Task: estimate the rigid-ion Morse (force field) result for high-temperature clinoenstatite (MgSiO3) [C2/c].
Answer: mean atomic volume 11.0 Å³ per atom
When MgSiO3 (Pbca) is measured, the volume is 10.42 Å³/atom (diffraction).

Task: estimate the DFT (PBEsol) result for MgCd₂ZnO₄ [Pm].
Answer: mean atomic volume 13.8 Å³ per atom